DFT results

Compound, Space group, Case, Method, Result, lab value
ScBiTeO6 (0001) surface, "P-31c, #163", -, r2SCAN, specific surface energy 0.7 J/m^2, -
Th2Sc3CsSe6, "R-3m, #166", -, r2SCAN, ΔH_f -1.8 eV/atom, -
Na2ZnNiO4, P4122, -, r2SCAN, D_calc 4.89 g/cc; formation energy with respect to competing phases 20 meV/atom; E_coh 3.90 eV/atom, -
aluminum difluoride (AlF2), "Imma, #74", -, HSE06, calculated min. direct gap 1.77 eV, -
ZnBa3O4, "Pmm2, #25", -, r2SCAN, shear modulus of elasticity 31 GPa; modulus of elasticity 82 GPa, -
BiGdO3, "R-3, #148", -, r2SCAN, maximum local magnetic moment 6.85 Bohr magnetons; magnetic polarization J 0.00 T; energy advantage of parallel spin alignment over the best alternative arrangement -3 meV per magnetic atom, -
copper indium sulfide (CuInS2), "Pna21, #33", -, HSE06, volume per atom 22 Å³ per atom, CuInS2 (I-42d): volume = 21.20 Å³/atom (diffraction)
PdNiTa6, "Pm-3, #200", -, r2SCAN, shear modulus of elasticity 99 GPa; modulus of elasticity 259 GPa, -
Mo2Co2Cs4N7, "P-1, #2", -, r2SCAN, net spin moment 0.0 μB per atom, -
Ga2Ge2AsTe, "R3m, #160", -, r2SCAN+rVV10, volume per atom 25 Å³ per atom, -
CdBaSiSe4, "Fdd2, #43", -, HSE06, calculated min. direct gap 3.53 eV; calculated electronic band gap E_g with SOC included 3.40 eV, -
Pt4Co5Mn (001) surface, "C2, #5", -, r2SCAN, electron work function 5.0 eV, -
aluminum phosphide (AlP), "Pbca, #61", -, r2SCAN+rVV10, D_calc 2.26 g/cc; formation energy with respect to competing phases 82 meV/atom; E_coh 4.30 eV/atom, "AlP (F-43m): density = 2.38 g/cm³ (298 K); AlP (zincblende, F-43m): cohesive energy = 198 kcal/mol, or 4.29 eV per atom"
Fe5Pd, P6/mmm, -, r2SCAN, net spin moment 2.4 μB per atom, -
Hf4Ru5Si, R-3m, -, r2SCAN, net spin moment 0.0 μB per atom, -
BiTeO4, "Cc, #9", -, r2SCAN, shear modulus of elasticity 40 GPa; modulus of elasticity 103 GPa, -
Al15Ag16SbSe24S8, "P1, #1", -, r2SCANh, volume per atom 24 Å³ per atom, -
Pt17HgS36, "P-3m1, #164", -, HSE06+D3, calculated band-gap energy 0.0 eV, -
Al2BeSiP4, "Pc, #7", carriers: holes, "full matrix elements in PBEsol, on HSE06's bands", mobility of holes computed using the full matrix elements 200 cm² V⁻¹ s⁻¹, -
Mg2Sn3O8, P-1, -, r2SCAN, calculated min. direct gap 2.94 eV, -
2H-niobium diselenide, -, treated as non-magnetic, r2SCAN+rVV10, volume per atom 22 Å³ per atom, NbSe2 (P63/mmc): volume = 21.44 Å³/atom (diffraction)
B2AsP, "P3m1, #156", -, r2SCAN+rVV10, shear modulus of elasticity 155 GPa; modulus of elasticity 350 GPa, -
HfSc2Au2Ba4O8, "I4/mmm, #139", -, r2SCAN, formation energy with respect to competing phases 20 meV/atom, -
kesterite SnCdAg2Se4 (100) surface, -, -, r2SCAN+rVV10, specific surface energy 0.5 J/m^2, -
Ag3F5, "C2/m, #12", -, r2SCAN, D_calc 5.84 g/cc; formation energy with respect to competing phases 17 meV/atom; E_coh 2.88 eV/atom; D(E_F) 0.28 per eV per atom, -
Al2K3H6F3, "P63/m, #176", -, r2SCAN+rVV10, calculated band-gap energy 4.1 eV, -
Ti2Na2Ge2O, "I4/mmm, #139", -, r2SCAN, shear modulus of elasticity 32 GPa; modulus of elasticity 81 GPa, -
KGaGe4Se10, I-4, -, HSE06, calculated band-gap energy 2.6 eV, -
Rh6La7 (11-20) surface, "P63/m, #176", -, r2SCAN, specific surface energy 0.9 J/m^2, -
In3BiO6, "Ia-3, #206", -, r2SCAN, D_calc 7.67 g/cc; formation energy with respect to competing phases 64 meV/atom; E_coh 4.30 eV/atom, -
LiIrIn2, Fm-3m, -, r2SCAN, B_0 118 GPa, -
Be3CdHg2Te6, "C2, #5", -, r2SCAN+rVV10, D_calc 6.52 g/cc; E_coh 2.81 eV/atom, -